## ordered Cs1.5Rb0.5S [P-4m2]
MS2 results
hole effective mass (harmonic mean over directions): 2.310 mₑ

## K3Cu3P2 [R-3m], pressurized to 1 GPa
DD-PBE0 results
calculated bandgap: 2.17 eV

## AuSeCl [P-1], at the lattice parameters of AuSCl
rVV10 results
calculated min. direct gap: 0.511 eV

## beta-cobalt monoaluminide, [110], [001] shear strain component = +3.6%
LDA results
remark: without LO-TO splitting
highest phonon wavenumber at q = 0 (without LO–TO splitting): 380 cm^-1

## Hf3TiC2N2 [P4mm]
SCAN results
formation energy: -1.55 eV atom⁻¹

## ZnHfN2 [I-42d]
PBEsol results
static refractive index n(0) averaged over directions: 2.617
extraordinary minus ordinary refractive index: 0.060

## Cs2SrZnBr6 [Fm-3m]
MACE-MPA-0 (machine-learned potential) results
remark: without LO-TO splitting
highest phonon wavenumber at q = 0 (without LO–TO splitting): 170 cm^-1

## ScIrCoIn [I-4m2]
HSE12s results
atomic volume: 15.6 Å^3/atom

## cubic potassium metatantalate, relaxed from Pm-3m
PBEsol results
Hill shear modulus: 129.0 GPa
VRH Young's modulus: 319.6 GPa
second-order elastic constant C11: 455.7 GPa
second-order elastic constant C12: 78.12 GPa
second-order elastic constant C44: 99.50 GPa
measured: shear modulus = 124 GPa, Young's modulus = 316 GPa, C11 = 434.4 GPa (cubic perovskite, single crystal, Brillouin scattering), C12 = 103 GPa (cubic, single crystal, 298 K), C44 = 109 GPa (cubic, single crystal, 298 K)

## ordered MgS0.5Te0.5 [R3m]
PBEsol results
static εr: 7.8

## Hf3PtS3Se5 [P3m1]
r2SCAN results
average electron effective mass: 0.58 mₑ

## CdGaAsS [R3m], -2% equibiaxial strain in (0001)
r2SCAN results
strain energy: 8.616 meV per atom
average in-plane stress (tensile positive): -2.793 GPa

## 4H-carborundum, -1% equibiaxial strain in (11-20)
GFN1-xTB (tight binding) results
atomic volume: 11.1 Å^3/atom
measured: unstrained SiC (24-layer polytype, R3m): volume = 10.37 Å³/atom (diffraction)

## TiAgF6 [P-1]
HISS results
net magnetic moment μ: 0.12 μ_B/atom

## paramontroseite vanadium(IV) oxide [Pnma], -1.2% equibiaxial strain in (010)
optB86b-vdW+SOC results
net magnetic moment μ: 0.33 μ_B/atom

## Sr2LaYAg2Se6 [Cm]
SevenNet-l3i5 (machine-learned potential) results
bulk modulus B0: 47 GPa

## RbTlPdF3Br [Pm], (001)-plane biaxial strain: +2%, cell clamped out of plane
GW (G0W0@HSE06) results
calculated bandgap: 4.94 eV

## In4GaP5 [Imm2]
WC results
calculated bandgap: 0.57 eV
measured: Ga0.2In0.8P (alloy, F-43m): band gap = 1.54 eV (single crystal, 300 K, direct, absorption)

## Cd3HgS2Se2 [P3m1]
r2SCAN results
average electron effective mass: 0.07 mₑ

## Al3PAs2 [Imm2], pressurized to 2 GPa
HSE06 results
calculated bandgap: 2.08 eV

## 3R-MoS2 [R3m], -2% uniaxial strain along [1-100]
PBE0 results
calculated bandgap: 2.32 eV

## In7P2As3Sb2 [R3m], under uniaxial strain of -0.75% in the [1-100] direction
PBEsol results
strain energy: 0.213 meV per atom
tension-positive uniaxial stress: -0.408 GPa

## SrNbIr2Al [I-4m2]
v2-sregTM results
DOS near EF (about ±0.2 eV): 0.953 states/eV per atom

## L12 Ni3Fe [Pm-3m]
LDA results
remark: without LO-TO splitting
highest phonon wavenumber at q = 0 (without LO–TO splitting): 295 cm^-1